Simulation summary

formula  symmetry  case  theory  remark  result  observed
NCl  #2  -  HSE06+BSE  -  binding energy of the lowest Q = 0 exciton 3.732 eV; lowest optically allowed excitonic transition energy 3.485 eV  -
TiMoCo3Pt3  #115  lattice fixed to that of TiMoCo3Al3  DFT (PBEsol)  -  net magnetization 0.31 Bohr magnetons per atom  -
Ni5CuGa4  #123  -  PET-OMAD-S (machine-learned potential)  -  volume per atom 11.7 Å3/atom  -
C6H5N3OS  #4  P = 2 GPa  MGGAC  -  theoretical electronic band gap 2.93 eV  -
PtAgCuAl5  #156  -  hybrid DFT (HSE06)  -  near-Fermi-level density of states (DOS, window half-width ≈ 0.2 eV) 0.197 states/eV per atom  -
Zr2Pt6B  #225  -  DFT (r2SCAN)  -  volume per atom 15.7 Å3/atom  -
NaCaYF6  #143  -  DFT (r2SCAN)  -  electron band mass 0.61 m_e  -
A-type terbium(III) oxide  -  (0001) biaxial strain, ε = +2%  HSE12s  -  largest local spin magnetic moment μ_spin 5.909 μ_B  -
HfAuSi2  #129  -  HISS  doubtful: the k-mesh, or the interpolation on it, may be too coarse  near-Fermi-level density of states (DOS, window half-width ≈ 0.2 eV) 0.355 states/eV per atom  -
TiAlO3  #62  (001) biaxial strain, ε = +3%  DFT (r2SCAN)  -  volume per atom 9.3 Å3/atom  -
discandium carbide (Sc2C)  #164  P = 8 GPa  hybrid DFT (HSE06)  -  near-Fermi-level density of states (DOS, window half-width ≈ 0.2 eV) 0.459 states/eV per atom; mean Fermi velocity ⟨vF⟩ 2.711 10⁵ m/s  -
Mn3HgS4  Pmm2  -  hybrid DFT (HSE06)  not the ground state  volume per atom 23.5 Å3/atom  -
TiSn2S6  P-31m  on the lattice of HfSn2S6  hybrid DFT (HSE06)  -  theoretical electronic band gap 0.97 eV  -
L10 CoPt  #123  -  hybrid DFT (HSE06)  -  near-Fermi-level density of states (DOS, window half-width ≈ 0.2 eV) 0.391 states/eV per atom; spin polarisation of the electronic states near the Fermi level -44.59 %; largest local spin magnetic moment μ_spin 2.311 μ_B  ordered moment 1.7 μB (for Co, on a powder)
Sr2AgBi  P4/mmm  started as P4/mmm (form 2)  hybrid DFT (HSE06)  doubtful: it includes the strain energy of another functional's geometry  energy per atom referenced to form 1 in space group P4/mmm -71.99 meV/atom  -
Pb2Te2Se  #63  -  SevenNet-l3i5 (machine-learned potential)  -  E_form -0.31 eV atom⁻¹  -
Na8Mo2N4SO3  P1  at 2.5 GPa  DFT (PBEsol)  -  theoretical electronic band gap 2.29 eV  -
C8H12S4  #2  -  r²SCAN+D4  doubtful  electron band mass 2.59 m_e  -
V4W3  #139  -  DFT (r2SCAN)  -  lattice parameter a 3.076 angstrom; length of lattice vector c 21.31 angstrom; theoretical density 12.44 g/cm3; average nearest-neighbor distance ⟨dNN⟩ 2.642 angstrom; min. W–1NN distance 2.651 angstrom; maximum first-shell W–neighbour separation r_max 3.133 angstrom  -
NdMgPO  #166  (11-20) biaxial strain, ε = -0.8%  DFT (PBEsol)  -  net magnetization 0.75 Bohr magnetons per atom  -
D019 Fe3Ga  -  +2% [0001] uniaxial strain, lateral dimensions fixed  CHGNet 0.3.0 (machine-learned potential)  -  strain-induced change in total energy 2.675 meV/atom; σ (uniaxial, tension positive) 3.434 GPa  -
Au8Ag  #139  uniaxially strained by +0.5% along [110]  EAM (force field)  -  volume per atom 17.2 Å3/atom  -
ZnN3  #14  lattice fixed to that of HgN3  rev-vdW-DF2  doubtful: a control may not isolate what it is meant to, or may not be quite as described  theoretical smallest direct gap 2.589 eV  -
Zr3VTa6Si8  #1  -  DFT (PBEsol)  -  E_form -0.76 eV atom⁻¹  -